{"formula": "wurtzite ZnSe", "sg": "P6₃mc", "xc": "DFT (LDA)", "lowest optical phonon at the zone centre (negative if imaginary) [cm⁻¹]": 52.74}
{"formula": "GeSn₄", "sg": "R3̄m", "case": "-1.2% uniaxial strain parallel to [010]", "xc": "SevenNet-l3i5 (machine-learned potential)", "energy relative to the unstrained cell [meV/atom]": 0.391, "uniaxial stress, positive in tension [GPa]": -0.313}
{"formula": "ZrSnS₃Se", "sg": "P3m1", "case": "+1.5% biaxial strain parallel to (0001)", "xc": "r²SCAN+D3(BJ)", "volume [Å³ per atom]": 24.2}
{"formula": "cubic SrTiO₃", "xc": "DFT (PBE)", "lowest optical phonon at the zone centre (negative if imaginary) [cm⁻¹]": -131.1, "mean electronic relative permittivity": 6.336, "measured": "electronic permittivity = 6.1 (from refractive index squared)"}
{"formula": "CsLiTa₂O₆", "sg": "Fm3̄m", "xc": "DFT (PBEsol)", "calculated band gap [eV]": 2.04}
{"formula": "SnCuO₂", "sg": "P4mm", "xc": "PBE+D3(BJ)", "lowest optical phonon at the zone centre (negative if imaginary) [cm⁻¹]": 148.8}
{"formula": "Th₂N₂BrCl", "sg": "P2₁/m", "case": "+3% biaxial strain parallel to (001)", "xc": "DFT (r2SCAN)", "calculated smallest direct gap [eV]": 3.246}
{"formula": "MgCo₂", "sg": "P6₃/mmc", "case": "magnetic ordering: ferromagnetic", "xc": "rSCAN", "density of states within about 0.4 eV of the Fermi level [states/eV per atom]": 0.748, "spin polarisation near the Fermi level [%]": -61.98, "largest spin moment on one atom [μB]": 1.817}
{"formula": "TiSiC₂", "sg": "P3m1", "case": "+0.8% biaxial strain parallel to (0001)", "xc": "PET-OMAD-S (machine-learned potential)", "volume [Å³ per atom]": 11.7}
{"formula": "FeCoNi", "sg": "P3m1", "case": "in the FeCoPd lattice", "xc": "DFT (PBEsol)", "density of states within about 0.2 eV of the Fermi level [states/eV per atom]": 1.421, "mean Fermi velocity [10⁵ m/s]": 2.138, "spin polarisation near the Fermi level [%]": -77.06, "largest spin moment on one atom [μB]": 2.684}
{"formula": "Ga₃AlO₆", "sg": "R3", "case": "-3% biaxial strain parallel to (0001)", "xc": "PET-OMAD-S (machine-learned potential)", "energy relative to the unstrained cell [meV/atom]": 25.69, "mean in-plane stress, positive in tension [GPa]": -14.99}
{"formula": "AlN", "case": "in the GaN lattice", "xc": "DFT (PBEsol)", "remark": "without LO-TO splitting", "top optical phonon [cm⁻¹]": 651, "measured": "AlN (F-43m): highest zone-centre phonon = 646 cm⁻¹ (film, infrared spectroscopic ellipsometry)"}
{"formula": "LaAlO₃", "sg": "R3m", "case": "in the InAlO₃ lattice", "xc": "PBE+D3(BJ)", "mean distance to the nearest neighbour [Å]": 2.055, "mean distance from the La site to its 4 nearest neighbours [Å]": 2.154}
{"formula": "LaIrGe", "sg": "I41md", "xc": "DFT (r2SCAN)", "energy of formation [eV per atom]": -0.96}
{"formula": "MoSe₂", "case": "two-dimensional (2D) nanosheet, +2.4% in-plane uniaxial strain perpendicular to the shortest lattice vector", "xc": "TPSS", "electron affinity [eV]": 3.99}
{"formula": "Pb2MnHgO4", "sg": "P4/mmm", "xc": "DFT (PBE)", "volume [Å³ per atom]": 18.2}
{"formula": "TiSn₃S₄Te₄", "sg": "R3m", "case": "-2.4% biaxial strain parallel to (0001)", "xc": "PET-OMat-S (machine-learned potential)", "energy relative to the unstrained cell [meV/atom]": 4.239, "mean in-plane stress, positive in tension [GPa]": -1.019}
{"formula": "GeBi₂Te₄", "case": "two-dimensional (2D) nanosheet, uniaxial strain of +2% parallel to the shortest primitive vector", "xc": "SCAN", "calculated band gap [eV]": 0.33}
{"formula": "MgCd₃S₂Se₂", "sg": "Amm2", "case": "+1.2% biaxial strain parallel to (010)", "xc": "SevenNet-0 (machine-learned potential)", "energy relative to the unstrained cell [meV/atom]": 1.764, "mean in-plane stress, positive in tension [GPa]": 0.882}
{"formula": "Mg2TiSiO6", "sg": "R3", "case": "-0.8% biaxial strain in the (10-10) plane", "xc": "DFT (r2SCAN)", "volume [Å³ per atom]": 9.3}
{"formula": "WMoS₂Se₂", "sg": "Cm", "xc": "PBE0@PBE", "calculated band gap [eV]": 1.90, "measured": "WMoS2Se2 (alloy, P63/mmc): optical gap = 1.74 eV (nanostructure, UV-Vis absorbance)"}
{"formula": "As₃N₅", "sg": "Imm2", "xc": "DFT (PBEsol)", "mean electron mass [electron masses]": 0.23}
{"formula": "SnPbSi₆", "sg": "P4̄2m", "xc": "DFT (PBEsol)", "remark": "doubtful", "shear modulus (Hill average) [GPa]": 39.15, "Young's modulus (Hill average) [GPa]": 99.09, "elastic constant C11 [GPa]": 108.1, "elastic constant C12 [GPa]": 54.52, "elastic constant C13 [GPa]": 48.70, "elastic constant C33 [GPa]": 114.1}
{"formula": "InTaSb₂O", "sg": "C2/m", "case": "at a pressure of 12 GPa", "xc": "DFT (PBEsol)", "volume [Å³ per atom]": 20.8}
{"formula": "KTiSe₂", "sg": "R3m", "case": "under biaxial strain of -4.5% in the (0001) plane, other dimensions fixed", "xc": "PET-OMat-S (machine-learned potential)", "energy relative to the unstrained cell [meV/atom]": 32.89, "mean in-plane stress, positive in tension [GPa]": -5.015}
{"formula": "GaBNP", "sg": "P-6m2", "xc": "HSE06@PBE", "calculated band gap [eV]": 1.38}
{"formula": "Ca2Ta2O7", "sg": "Fd-3m", "xc": "DFT (PBEsol)", "volume [Å³ per atom]": 12.8, "measured": "volume = 12.67 Å³/atom (diffraction)"}
{"formula": "wurtzite SiC", "case": "+1.5% biaxial strain parallel to (0001)", "xc": "EDIP (force field)", "energy relative to the unstrained cell [meV/atom]": 7.241, "mean in-plane stress, positive in tension [GPa]": 7.327}
{"formula": "YAlO3", "sg": "R-3c", "case": "-1.2% uniaxial strain along [0001]", "xc": "DFT (PBE)", "calculated band gap [eV]": 5.01}
{"formula": "Al2AsP", "sg": "P-4m2", "xc": "DFT (PBEsol)", "lowest optical phonon at the zone centre (negative if imaginary) [cm⁻¹]": 113.4}
{"formula": "Co₄Hf₄Si₇", "sg": "I4/mmm", "case": "+3% biaxial strain parallel to (001)", "xc": "DFT (r2SCAN)", "density of states within about 0.4 eV of the Fermi level [states/eV per atom]": 0.405, "energy relative to the unstrained cell [meV/atom]": 33.35, "mean in-plane stress, positive in tension [GPa]": 12.54}
{"formula": "MnPtNi₆", "sg": "Pmm2", "xc": "revPBE", "net moment [μB per atom]": 0.93}